DFT results

We ran r²SCAN on the Vac_C-Vac_C complex in 4H-SiC in P63mc (on the hexagonal site of C and the quasi-cubic site of C, net spin 0 μB at charge +2 and 1 μB at charge +1) (remark: such energies were too low in their lab check) and found that its vertical photoluminescence energy for electron capture at charge +2 is 1.22 eV, its optical ionization energy (vertical) for electron detrapping from charge +1 is 2.24 eV, its vertical emission energy for radiative hole capture at charge state +1 is 0.37 eV and its Franck-Condon photoionization energy for hole release from charge +2 is 1.38 eV. We ran r²SCAN on hexagonal Laves phase LuOs2 and found that its unit-cell parameter a is 5.243 Å and its cell parameter along the c axis is 8.712 Å. Experimentally, it has a = 5.257, c = 8.661 Å (hexagonal Laves C14, MgZn2-type, 300 K, powder XRD).